| Crystal | Space group | Case | Theory | Result | experiment |
|---|---|---|---|---|---|
| ordered AlP$_{0.2}$Sb$_{0.8}$ | R3m | Pb at the Al position (Pb$_{\mathrm{Al}}$) (site 1 of 5), 1/20 substitution | r2SCAN | lattice parameter along the a axis 4.309 Å; c 52.40 Å; mean distance between the dopant and its 4 nearest neighbours 2.849 Å; atomic volume change ΔΩ/Ω$_{0}$ 1.842 % | - |
| BaSi4O9 | P-6c2 | Ni substituting for Si (6-fold site), 1 in 8 | HSE06 | lattice parameter along the a axis 6.520 Å; c 9.454 Å; mean distance between the dopant and its 6 nearest neighbours 1.841 Å; atomic volume change ΔΩ/Ω$_{0}$ 1.187 % | - |
| KBiSe2 | R3m | - | HSE06 | lattice parameter along the a axis 4.251 Å; c 23.59 Å; volumetric mass density 5.479 g cm⁻³; ⟨d$_{NN}$⟩ 3.048 Å; shortest interatomic distance d$_{min}$ 2.957 Å | - |
| PtAg3Cu4 | Pmm2 | Pd substituting for Cu (site 1 of 4), 12.5% Pd | r2SCAN | lattice parameter along the a axis 3.886 Å; cell parameter along the b axis 3.897 Å; c 7.629 Å; mean distance between the dopant and its 12 nearest neighbours 2.718 Å; atomic volume change ΔΩ/Ω$_{0}$ 1.779 % | - |
| Pd4Ag3Te | I4/mmm | - | r2SCAN | lattice parameter along the a axis 4.727 Å; c 12.01 Å | - |
| In$_{2}$Ga$_{4}$Te$_{3}$S$_{3}$ | - | I at the Te position (I$_{\mathrm{Te}}$) (next to 3 Ga) in a sheet, 1/9 substitution | r2SCAN | lattice parameter along the a axis 4.004 Å; cell parameter along the b axis 22.82 Å; vertical distance between the top and bottom atoms 5.585 Å; mean distance between the dopant and its 3 nearest neighbours 2.872 Å; per-atom area change ΔA/A$_{0}$ 1.790 % | - |
| intermetallic BaZn$_{2}$Bi$_{2}$ | I4/mmm | - | r2SCAN | lattice parameter along the a axis 5.079 Å; c 11.01 Å | - |
| Ti$_{3}$ZnCN | P-3m1 | - | r2SCAN | lattice parameter along the a axis 3.049 Å; c 18.19 Å | - |
| intermetallic Pd$_{2}$Au$_{2}$AgCu$_{2}$ | C2/m | - | r2SCAN | lattice parameter along the a axis 8.872 Å; cell parameter along the b axis 4.001 Å; c 5.955 Å | - |
| intermetallic Ba$_{2}$MgBi$_{2}$ | Cmc2$_{1}$ | - | r2SCAN | lattice parameter along the a axis 5.012 Å; cell parameter along the b axis 18.76 Å; c 8.641 Å | - |
| B$_{2}$PSb | R3m | Ge at the P position (Ge$_{\mathrm{P}}$) (site 2 of 2), 1/18 substitution | r2SCAN | lattice parameter along the a axis 3.473 Å; c 34.17 Å; mean distance between the dopant and its 4 nearest neighbours 2.138 Å; atomic volume change ΔΩ/Ω$_{0}$ 0.224 % | - |
| Sc$_{4}$CS$_{3}$ | I4/mmm | - | r2SCAN | lattice parameter along the a axis 5.092 Å; c 10.26 Å | - |
| ordered Sc$_{2}$Se$_{0.5}$Te$_{2.5}$ | C2/m | Bi at the Se position (Bi$_{\mathrm{Se}}$), 1/4 substitution | r2SCAN | lattice parameter along the a axis 17.86 Å; cell parameter along the b axis 4.081 Å; c 8.307 Å; mean distance between the dopant and its 6 nearest neighbours 2.960 Å; atomic volume change ΔΩ/Ω$_{0}$ 1.227 % | - |
| L12 Ag$_{3}$In | - | Gd at the Ag position (Gd$_{\mathrm{Ag}}$), 1/24 substitution | PBEsol | lattice parameter along the a axis 4.176 Å; mean distance between the dopant and its 12 nearest neighbours 3.043 Å; atomic volume change ΔΩ/Ω$_{0}$ 2.742 % | - |
| barium copper sulfide fluoride | P4/nmm | - | HSE06 | lattice parameter along the a axis 4.117 Å; c 9.061 Å; volumetric mass density 5.449 g cm⁻³; ⟨d$_{NN}$⟩ 2.531 Å; shortest interatomic distance d$_{min}$ 2.446 Å | a = 4.123, c = 9.033 Å |
| lanthanum zinc nitride (La$_{3}$ZnN) | R-3c | F at the N position (F$_{\mathrm{N}}$), 1/6 substitution | r2SCAN | lattice parameter along the a axis 7.126 Å; c 17.68 Å; mean distance between the dopant and its 6 nearest neighbours 2.657 Å; atomic volume change ΔΩ/Ω$_{0}$ 0.219 % | - |